Computed values

Li2GaPTe, (110)-oriented slab, approximately 10 Å thick, indexed in the ordered unit cell, with Na on the outermost Li sites | revPBE | work function φ: 2.36 eV
IrCo2 (C2/c), (001) surface, 10.4 Å film | DFT-PBEsol | work function φ: 5.28 eV
PtNiAl2 (Pmn21), (100) surface plane, 8.2 Å thin film | DFT-PBEsol | work function φ: 4.81 eV
MnCoF4, (100)-oriented slab, t_film ≈ 10 Å, surface ∥ parent {110}_tet, H replacing the outermost F | DFT-PBEsol | work function φ: 4.37 eV
molybdenum (Mo), (110) surface plane, 15.5 Å thin film | DFT-r2SCAN | work function φ: 4.57 eV [measured: work function = 4.95 eV ((110) face)]
TaMoO4 (P21/c), (001) surface plane, 9.9 Å thin film | DFT-PBEsol (remark: doubtful: the cells may differ in a second way, such as a distortion that only some of them made, so their differences needn't come from the stated change) | work function φ: 5.43 eV
Ca2AgGe (Amm2), (010) surface, 5.8 Å film | DFT-PBE | work function φ: 3.04 eV
ilmenite-type MnNiO3, (0001) surface plane, 4.6 Å thin film | DFT-PBE (remark: not the ground state) | work function φ: 5.19 eV
HfZr2N3 (Immm), (001) surface plane, 9.6 Å thin film | vdW-DF-cx | work function φ: 2.28 eV
copper(II) telluride (CuTe) (Fm-3m), (110) surface plane, 5.7 Å thin film | DFT-r2SCAN | work function φ: 4.77 eV
MoPt2-type VPt2 (Immm), (001) surface plane, 8.4 Å thin film | DFT-PBE | work function φ: 5.16 eV
Mo2Co2Ni (I4/mmm), (110) surface plane, 7.4 Å thin film | DFT-PBEsol | work function φ: 4.50 eV
orthorhombic tungsten diphosphide, (010) surface plane, 22.3 Å thin film | revPBE | work function φ: 4.73 eV
palladium monosilicide (PdSi) (Pmmn), (001) surface plane, 10.0 Å thin film | r2SCAN+rVV10 (remark: doubtful) | work function φ: 4.06 eV
hcp Ni (P63/mmc), (0001) surface, 10.2 Å film | DFT (LDA) | work function φ: 5.50 eV [measured: Ni (A1 (fcc), Fm-3m): work function = 5.01 eV (photoelectric emission)]
SbVS4 (P2/m), 2D sheet, 1 monolayer | DFT (LDA) (remark: doubtful) | work function φ: 5.74 eV
molybdenum diphosphide (MoP2) (Cmc21), (010) surface plane, 11.1 Å thin film | DFT-PBEsol | work function φ: 4.84 eV
hcp Cu (P63/mmc), (0001) surface, 10.3 Å film | MS2 | work function φ: 4.92 eV [measured: Cu (phase not stated): work function = 4.59 eV (one particular crystal face)]
C49 TiSi2 (Cmcm), (001) surface, 5.4 Å film | DFT-PBEsol | work function φ: 4.52 eV [measured: TiSi2 (Fddd): work function = 4 eV (approximate mid-value of reported values)]
AuAgAl (R3m), (11-20) surface plane, 4.4 Å thin film | RPBE | work function φ: 4.47 eV
ordered InAs0.5Sb0.5 (R-3m), (11-20) surface plane, 8.3 Å thin film | DFT (LDA) | work function φ: 4.83 eV
NbAlMo (P3m1), (11-20) surface, 6.8 Å film | r2SCAN+SOC | work function φ: 4.47 eV
RuIrSi4 (R-3m), (11-20) surface plane, 5.7 Å thin film | DFT (LDA) | work function φ: 4.91 eV
RuNiAl2 (P4/mmm), (110) surface plane, 10.5 Å thin film | DFT-PBE | work function φ: 4.78 eV